Pd5La in P6/mmm | DFT-LDA | mass density 10.62 g/cc | mean nearest-neighbour (NN) spacing 2.709 Å | lattice constant a 5.257 Å | cell length c 4.383 Å | avg. NN distance at the La site (18 neighbors) 3.293 Å [observed: a = 5.3, c = 4.431 Å (diffraction)]
L10 PtCo in P4/mmm, ↑↓↑↓ spin stacking of (100) planes | DFT (PBEsol) | mass density 16.34 g/cc | mean nearest-neighbour (NN) spacing 2.615 Å [observed: PtCo (phase not stated): density 15.7 g/cm³ (X-ray density)]
V2C in P-3m1 | DFT (PBE) | mass density 5.789 g/cc | mean nearest-neighbour (NN) spacing 2.022 Å | lattice constant a 2.888 Å | cell length c 4.523 Å | avg. NN distance at the V site (3 neighbors) 2.022 Å [observed: density 5.75 g/cm³ (Mo2C type, x-ray), a = 2.906, c = 4.597 Å (Mo2C type, pseudohexagonal)]
La3Cs3Si2Cl4 in Cc | DFT (PBE) | mass density 3.577 g/cc | mean nearest-neighbour (NN) spacing 3.072 Å | lattice constant a 9.325 Å | b 13.78 Å | cell length c 15.02 Å | angle between the a and c axes of the conventional cell 102.8 °
Hf2YLiO6 in P4/mmm | DFT (PBE) | mass density 6.809 g/cc | mean nearest-neighbour (NN) spacing 2.188 Å | lattice constant a 4.033 Å | cell length c 8.226 Å | avg. NN distance at the Li site (12 neighbors) 3.029 Å
Al4CdMgO8 in F-43m, under biaxial strain of -1.5% in the (001) plane | DFT (PBE) | mass density 4.329 g/cc | mean nearest-neighbour (NN) spacing 1.945 Å | shortest Cd–neighbor distance in the first coordination shell 2.087 Å | longest Cd bond length in the first coordination shell 2.087 Å | strain along the (001) plane normal 1.844 %
Al3Cu2Ag in P4/mmm | DFT (PBEsol) | mass density 6.192 g/cc | mean nearest-neighbour (NN) spacing 2.619 Å | lattice constant a 2.820 Å | cell length c 10.65 Å | avg. NN distance at the Ag site (14 neighbors) 2.961 Å
Ba2ScNbO6 in P4/mmm | DFT (PBEsol) | mass density 6.075 g/cc | mean nearest-neighbour (NN) spacing 2.167 Å | lattice constant a 4.099 Å | cell length c 8.273 Å | avg. NN distance at the Ba site (4 neighbors) 2.802 Å
NbP in P6_3/mmc | DFT (PBEsol) | mass density 6.636 g/cc | mean nearest-neighbour (NN) spacing 2.523 Å | lattice constant a 3.270 Å | cell length c 6.694 Å | d_min(Nb–any atom) 2.523 Å [observed: NbP (β, I41md): density 6.54 g/cm³ (X-ray)]
CsTlHfF6 in P3m1 | DFT (PBEsol) | mass density 6.373 g/cc | mean nearest-neighbour (NN) spacing 2.200 Å | lattice constant a 6.226 Å | cell length c 4.888 Å | avg. NN distance at the Tl site (12 neighbors) 3.160 Å
Au5CuSn2 in Pmm2 | DFT (PBE) | mass density 13.79 g/cc | mean nearest-neighbour (NN) spacing 2.795 Å | lattice constant a 4.484 Å | b 6.182 Å | cell length c 5.584 Å | avg. NN distance at the Au site (12 neighbors) 3.028 Å
Pt2SnMoS8 in C2/m | DFT (PBE) | mass density 5.367 g/cc | mean nearest-neighbour (NN) spacing 2.431 Å | lattice constant a 12.16 Å | b 7.215 Å | cell length c 7.331 Å | angle between the a and c axes of the conventional cell 124.0 °
Al2SeS in P-6m2 | PBE+D3(BJ) | mass density 2.981 g/cc | mean nearest-neighbour (NN) spacing 2.382 Å | lattice constant a 3.638 Å | cell length c 16.04 Å | avg. NN distance at the Al site (4 neighbors) 2.429 Å
KC in Immm | DFT (PBEsol) | mass density 1.685 g/cc | mean nearest-neighbour (NN) spacing 2.111 Å | b 5.965 Å | cell length c 7.225 Å | d_min(K–any atom) 2.957 Å [observed: KC (I41/acd): density 1.62 g/cm³ (X-ray)]
ZnHg4S5 in R3m | DFT (PBEsol) | mass density 7.053 g/cc | mean nearest-neighbour (NN) spacing 2.473 Å | lattice constant a 4.079 Å | cell length c 50.40 Å | avg. NN distance at the S site (4 neighbors) 2.508 Å
Ir4SiGe3 in R3 | DFT (PBEsol) | mass density 14.95 g/cc | mean nearest-neighbour (NN) spacing 2.523 Å | lattice constant a 6.870 Å | cell length c 8.271 Å | avg. NN distance at the Ir site (13 neighbors) 2.780 Å
Zr3SiO8 in C2/m | DFT (PBE) | mass density 5.084 g/cc | mean nearest-neighbour (NN) spacing 1.934 Å | lattice constant a 9.320 Å | b 6.297 Å | cell length c 4.783 Å | angle between the a and c axes of the conventional cell 90.32 °
ZnPb3Te4 in Cmmm | DFT (r2SCAN) | mass density 7.768 g/cc | mean nearest-neighbour (NN) spacing 3.078 Å | lattice constant a 9.011 Å | b 12.65 Å | cell length c 4.491 Å | avg. NN distance at the Pb site (6 neighbors) 3.235 Å
Ag2Ga2SeTe3 in Fmm2 | DFT (PBEsol) | mass density 7.058 g/cc | mean nearest-neighbour (NN) spacing 2.656 Å | lattice constant a 6.431 Å | b 11.46 Å | cell length c 10.43 Å | avg. NN distance at the Ag site (10 neighbors) 3.250 Å
Sn5SSe4 in R-3m | DFT (PBEsol) | mass density 6.064 g/cc | mean nearest-neighbour (NN) spacing 2.946 Å | lattice constant a 4.180 Å | cell length c 51.12 Å | avg. NN distance at the Sn site (6 neighbors) 2.955 Å
SnGe2SiO8 in Cmm2 | DFT (PBEsol) | mass density 6.011 g/cc | mean nearest-neighbour (NN) spacing 1.851 Å
SnHfCd2O6 in R3 | DFT (PBE) | mass density 7.592 g/cc | mean nearest-neighbour (NN) spacing 2.122 Å | lattice constant a 5.640 Å | cell length c 14.72 Å | avg. NN distance at the Sn site (6 neighbors) 2.116 Å
Ta2SSe3 in P3m1 | PBE+D3(BJ) | mass density 8.602 g/cc | mean nearest-neighbour (NN) spacing 2.552 Å | lattice constant a 3.393 Å | cell length c 12.21 Å | avg. NN distance at the Ta site (6 neighbors) 2.563 Å
WZrSi4 in C2/m | DFT (PBE) | mass density 7.042 g/cc | mean nearest-neighbour (NN) spacing 2.660 Å | lattice constant a 8.814 Å | b 3.268 Å | cell length c 6.811 Å | angle between the a and c axes of the conventional cell 111.4 °
Pd2BaAs2 in C2/m | DFT (PBE) | mass density 7.587 g/cc | mean nearest-neighbour (NN) spacing 2.737 Å | lattice constant a 11.52 Å | b 4.534 Å | cell length c 4.554 Å | angle between the a and c axes of the conventional cell 113.1 °
Li2VNbO6 in R-3 | DFT (PBE) | mass density 4.176 g/cc | mean nearest-neighbour (NN) spacing 1.919 Å | lattice constant a 5.075 Å | cell length c 13.57 Å | avg. NN distance at the V site (6 neighbors) 1.885 Å
NbTa2CN2 in Ima2 | DFT (PBE) | mass density 11.63 g/cc | mean nearest-neighbour (NN) spacing 2.102 Å | lattice constant a 5.863 Å | b 9.093 Å | cell length c 5.298 Å
KO in P-62m | DFT (PBEsol) | mass density 2.577 g/cc | mean nearest-neighbour (NN) spacing 2.074 Å | lattice constant a 6.994 Å | cell length c 5.029 Å | avg. NN distance at the K site (6 neighbors) 2.706 Å [observed: KO (Cmce): density 2.4 g/cm³]
BeCdSSe in P3m1 | DFT (PBEsol) | mass density 4.705 g/cc | mean nearest-neighbour (NN) spacing 2.285 Å | lattice constant a 3.798 Å | cell length c 6.567 Å | avg. NN distance at the Be site (4 neighbors) 2.252 Å
Ti in Im-3m | DFT (PBEsol) | mass density 4.822 g/cc | mean nearest-neighbour (NN) spacing 2.777 Å | lattice constant a 3.206 Å | avg. NN distance at the Ti site (8 neighbors) 2.777 Å [observed: density 4.35 g/cm³ (β, high-temperature phase, first solid formed on freezing), a = 3.32 Å (bcc)]
Hg5SeTe4 in Imm2 | DFT (r2SCAN) | mass density 7.704 g/cc | mean nearest-neighbour (NN) spacing 2.776 Å | lattice constant a 4.604 Å | b 23.00 Å | cell length c 6.484 Å | avg. NN distance at the Hg site (4 neighbors) 2.816 Å
W2NbTa in C2/m, C2/m atomic arrangement with 44% mixed pairs | DFT (PBEsol) | mass density 16.16 g/cc | mean nearest-neighbour (NN) spacing 2.758 Å | lattice constant a 5.579 Å | b 9.053 Å | cell length c 5.533 Å | angle between the a and c axes of the conventional cell 109.4 °